DFT results

| formula | symmetry | experiment | theory | theoretical Eg [eV] |
|---|---|---|---|---|
| LuY4 | I4/m | - | HSE06 hybrid DFT | 0.00 |
| ordered In0.25Ga0.75N | P-4m2, tetragonal | In0.25Ga0.75N (alloy, wurtzite, P63mc): band gap 2.71 eV (film, spectroscopic ellipsometry) | DFT (PBEsol) | 0.85 |